tetragonal beryllium dichloride (BeCl$_{2}$) (#142) was studied in Boltzmann equation in r2SCAN+rVV10, where its relative coherence contribution to the lattice thermal conductivity at 300 K (BTE, r2SCAN) equals 16.00 %, its lattice thermal conductivity anisotropy κ$_{max}$/κ$_{min}$ at 300 K (dispersion-corrected r2SCAN) equals 1.3, its κ$_{lat}$ along the lowest-conductivity axis (T = 300 K, BTE, r²SCAN) equals 1.41 W/m-K, its mean phonon Γ/ω (r2SCAN+vdW, 300 K) equals 1.3 % and its isotropic average of the lattice thermal conductivity tensor at 300 K (Boltzmann transport, r2SCAN meta-GGA) equals 1.55 W/m-K.
Within Boltzmann equation in r2SCAN, monoclinic Ga$_{3}$AlN$_{4}$ (#8) is found to have a relative coherence contribution to the lattice thermal conductivity at 300 K (BTE, r2SCAN) of 0.07 %, a κ$_{ph}$ anisotropy ratio (max/min, 300 K, r2SCAN-BTE) of 1.31, a lattice thermal conductivity along the least conductive direction at 300 K (r2SCAN) of 121 W/m-K, a mean phonon Γ/ω at 300 K (r2SCAN BTE) of 0.30 % and an isotropic average of the lattice thermal conductivity tensor at 300 K (Boltzmann transport, r2SCAN meta-GGA) of 139.73 W/m-K.
Within Boltzmann equation in r2SCAN, Co4Sn6Te3S3 (R3) is found to have a relative coherence contribution to the lattice thermal conductivity at 300 K (BTE, r2SCAN) of 6.90 %, a κ$_{ph}$ anisotropy ratio (max/min, 300 K, r2SCAN-BTE) of 1.25, a κ$_{lat}$ along the lowest-conductivity axis (T = 300 K, BTE, r²SCAN) of 2.29 W/m-K, a mode-averaged phonon linewidth normalized by frequency at 300 K with the r2SCAN meta-GGA of 1.0 % and an average lattice thermal conductivity at 300 K (r2SCAN) of 2.48 W/m-K.
Within Boltzmann equation in r2SCAN, MgCo2O4 (Pnma) is found to have a relative coherence contribution to the lattice thermal conductivity at 300 K (BTE, r2SCAN) of 4.57 %, a κ$_{ph}$ anisotropy ratio (max/min, 300 K, r2SCAN-BTE) of 3.82, a κ$_{lat}$ along the lowest-conductivity axis (T = 300 K, BTE, r²SCAN) of 6.82 W/m-K, a mean phonon Γ/ω at 300 K (r2SCAN BTE) of 1.18 % and an isotropic average of the lattice thermal conductivity tensor at 300 K (Boltzmann transport, r2SCAN meta-GGA) of 14.19 W/m-K.
Within Boltzmann equation in r2SCAN, triclinic KZnCrO$_{4}$F (#2) is found to have a relative coherence contribution to the lattice thermal conductivity at 300 K (BTE, r2SCAN) of 26.43 %, a κ$_{ph}$ anisotropy ratio (max/min, 300 K, r2SCAN-BTE) of 1.35, a κ$_{lat}$ along the lowest-conductivity axis (T = 300 K, BTE, r²SCAN) of 1.52 W/m-K, a mean phonon Γ/ω at 300 K (r2SCAN BTE) of 4.41 % and an average lattice thermal conductivity at 300 K (r2SCAN) of 1.73 W/m-K.
Within Boltzmann equation in r2SCAN+rVV10, trigonal BaCu$_{2}$GeSe$_{4}$ (#152) is found to have a relative coherence contribution to the lattice thermal conductivity at 300 K (BTE, r2SCAN) of 12.31 %, a κ$_{ph}$ anisotropy ratio (max/min, 300 K, r2SCAN-BTE) of 1.07, a κ$_{lat}$ along the lowest-conductivity axis (T = 300 K, BTE, r²SCAN) of 1.58 W/m-K, a mean phonon Γ/ω at 300 K (r2SCAN BTE) of 3.79 % and an isotropic average of the lattice thermal conductivity tensor at 300 K (Boltzmann transport, r2SCAN meta-GGA) of 1.62 W/m-K.
Within Boltzmann equation in r2SCAN+rVV10, 2H-tungsten disulphide is found to have a relative coherence contribution to the lattice thermal conductivity at 300 K (BTE, r2SCAN) of 0.02 %, a κ$_{ph}$ anisotropy ratio (max/min, 300 K, r2SCAN-BTE) of 52.30, a κ$_{lat}$ along the lowest-conductivity axis (T = 300 K, BTE, r²SCAN) of 3.85 W/m-K, a mean phonon Γ/ω at 300 K (r2SCAN BTE) of 0.13 % and an average lattice thermal conductivity at 300 K (r2SCAN+rVV10) of 135.6 W/m-K. As measured, it has a thermal conductivity of 53 W/(m K) (bilayer).
Within Boltzmann equation in r2SCAN+rVV10, BaPdP (P21/c) is found to have a relative coherence contribution to the lattice thermal conductivity at 300 K (BTE, r2SCAN) of 5.11 %, a κ$_{ph}$ anisotropy ratio (max/min, 300 K, r2SCAN-BTE) of 1.70, a κ$_{lat}$ along the lowest-conductivity axis (T = 300 K, BTE, r²SCAN) of 1.91 W/m-K, a mean phonon Γ/ω at 300 K (r2SCAN BTE) of 1.91 % and an average lattice thermal conductivity at 300 K (r2SCAN+rVV10) of 2.64 W/m-K.
Within Boltzmann equation in r2SCAN, monoclinic Cs$_{6}$K$_{4}$Pd$_{3}$Pt$_{2}$C$_{10}$ (#12) is found to have a relative coherence contribution to the lattice thermal conductivity at 300 K (BTE, r2SCAN) of 20.00 %, a κ$_{ph}$ anisotropy ratio (max/min, 300 K, r2SCAN-BTE) of 9.88, a κ$_{lat}$ along the lowest-conductivity axis (T = 300 K, BTE, r²SCAN) of 0.68 W/m-K, a mean phonon Γ/ω at 300 K (r2SCAN BTE) of 4.12 % and an average lattice thermal conductivity at 300 K (r2SCAN) of 2.7 W/m-K.
Within Boltzmann equation in r2SCAN, olivine-type dicalcium germanate is found to have a relative coherence contribution to the lattice thermal conductivity at 300 K (BTE, r2SCAN) of 5.37 %, a κ$_{ph}$ anisotropy ratio (max/min, 300 K, r2SCAN-BTE) of 1.57, a κ$_{lat}$ along the lowest-conductivity axis (T = 300 K, BTE, r²SCAN) of 5.13 W/m-K, a mean phonon Γ/ω at 300 K (r2SCAN BTE) of 1.56 %, an isotropic average of the lattice thermal conductivity tensor at 300 K (Boltzmann transport, r2SCAN meta-GGA) of 7.05 W/m-K and an average lattice thermal conductivity at 300 K for a grain size of 20 nm (r2SCAN) of 2.8 W/m-K. In experiments on Ca2GeO4 (cunyite, Pnma), the thermal conductivity is 0.03 W/(cm K) (298 K, Cr4+-doped laser crystal).
Within Boltzmann equation in r2SCAN, Mg4ZrN4 (P-1) is found to have a relative coherence contribution to the lattice thermal conductivity at 300 K (BTE, r2SCAN) of 8.07 %, a κ$_{ph}$ anisotropy ratio (max/min, 300 K, r2SCAN-BTE) of 1.34, a κ$_{lat}$ along the lowest-conductivity axis (T = 300 K, BTE, r²SCAN) of 5.86 W/m-K, a mode-averaged phonon linewidth normalized by frequency at 300 K with the r2SCAN meta-GGA of 2.2 % and an isotropic average of the lattice thermal conductivity tensor at 300 K (Boltzmann transport, r2SCAN meta-GGA) of 6.69 W/m-K.
Within Boltzmann equation in r2SCAN, orthorhombic CdZnSbAs (#29) is found to have a relative coherence contribution to the lattice thermal conductivity at 300 K (BTE, r2SCAN) of 12.67 %, a κ$_{ph}$ anisotropy ratio (max/min, 300 K, r2SCAN-BTE) of 1.12, a κ$_{lat}$ along the lowest-conductivity axis (T = 300 K, BTE, r²SCAN) of 1.12 W/m-K, a mean phonon Γ/ω at 300 K (r2SCAN BTE) of 5.00 % and an isotropic average of the lattice thermal conductivity tensor at 300 K (Boltzmann transport, r2SCAN meta-GGA) of 1.20 W/m-K.
Within Boltzmann equation in r2SCAN+rVV10, Ru2TiGe (P4/mmm) is found to have a relative coherence contribution to the lattice thermal conductivity at 300 K (BTE, r2SCAN) of 0.85 % and a mean phonon Γ/ω at 300 K (r2SCAN BTE) of 0.59 %.
Ca2Fe2N3 (C2/m) was studied in Boltzmann equation in r2SCAN, where its relative coherence contribution to the lattice thermal conductivity at 300 K (BTE, r2SCAN) equals 3.35 % and its mean phonon Γ/ω at 300 K (r2SCAN BTE) equals 2.14 %.
NiAs-type magnesium sulphide was studied in Boltzmann equation in r2SCAN+rVV10, where its relative coherence contribution to the lattice thermal conductivity at 300 K (BTE, r2SCAN) equals 2.45 %, its κ$_{ph}$ anisotropy ratio (max/min, 300 K, r2SCAN-BTE) equals 1.16, its smallest principal value of the lattice thermal conductivity tensor at 300 K from r²SCAN with van der Waals interactions equals 9.80 W/m-K, its mean phonon Γ/ω at 300 K (r2SCAN BTE) equals 1.45 % and its isotropic average of the lattice thermal conductivity tensor at 300 K (Boltzmann transport, r2SCAN meta-GGA) equals 10.29 W/m-K.
stibnite antimony(III) sulfide (#62) was studied in Boltzmann equation in r2SCAN+rVV10, where its relative coherence contribution to the lattice thermal conductivity at 300 K (BTE, r2SCAN) equals 20.00 %, its κ$_{ph}$ anisotropy ratio (max/min, 300 K, r2SCAN-BTE) equals 4.68, its κ$_{lat}$ along the lowest-conductivity axis (T = 300 K, BTE, r²SCAN) equals 0.56 W/m-K, its mean phonon Γ/ω at 300 K (r2SCAN BTE) equals 6.00 % and its isotropic average of the lattice thermal conductivity tensor at 300 K (Boltzmann transport, r2SCAN meta-GGA) equals 1.35 W/m-K. In experiments on it, the thermal conductivity is 1.3 W/(m K) (300 K).